formula	space group	method	atomic volume [Å3/atom]	experimental value
CaAl4O7	C2/c	LDA	12.1	volume = 12.32 Å³/atom (diffraction)
Mn₄Nb₂O₉	No. 165	revPBE	12.0	volume = 11.74 Å³/atom (diffraction)